Computed values

- NbTaSnO6 [Cm]: hybrid DFT (HSE06) unit-cell parameter a 9.945 Å, lattice constant b 3.836 Å, cell parameter along the c axis 7.726 Å, volumetric mass density 5.987 g cm⁻³, average nearest-neighbor distance 1.897 Å, conventional unit cell angle β 113.2 degrees
- CuCoLa2C [P4/mmm]: DFT (r2SCAN) cell volume per atom 20.3 Å3/atom
- In3AgSb2Te2 [P-4m2], (001) biaxial strain, ε∥ = +3%, ε⊥ = 0: PET-OMAD-S+D3(BJ) (machine-learned potential) lowest Γ-point phonon frequency excluding acoustic modes (imaginary reported as negative) 35.91 cm-1
- Sn2OH2 [C2/m]: vdW-DF CBM effective mass 0.48 m_0
- Ba2SnI6 [C2/m], on the lattice of Sr2SnI6: rVV10 (remark: without LO-TO splitting) highest phonon wavenumber at q = 0 (without LO–TO splitting) 124 cm-1
- CdPt [P4/nmm]: r2SCAN+SOC N(E) within ~0.2 eV of EF 0.455 states/eV per atom
- AlB2 [P6/mmm]: PET-MAD-S 1.6 (machine-learned potential) cell volume per atom 8.4 Å3/atom
- InPS [P2_1/m]: DFT-LDA cell volume per atom 19.4 Å3/atom
- SbNS2F6 [C2/m]: rVV10 (remark: without LO-TO splitting) highest phonon wavenumber at q = 0 (without LO–TO splitting) 1471 cm-1
- Al2GaScN4 [Cmmm]: DFT (PBEsol) B0 239 GPa
- CdO [P6_3/m]: DFT (r2SCAN) ΔEf -1.09 eV/atom; vs experimental value: CdO (rock salt, Fm-3m): formation enthalpy -257 kJ/mol, or -1.33 eV/atom (298.15 K, dissolution calorimetry in 37% HCl)
- Cu2PbSrO2S2 [P3m1]: rev-vdW-DF2 N(E) within ~0.2 eV of EF 0.782 states/eV per atom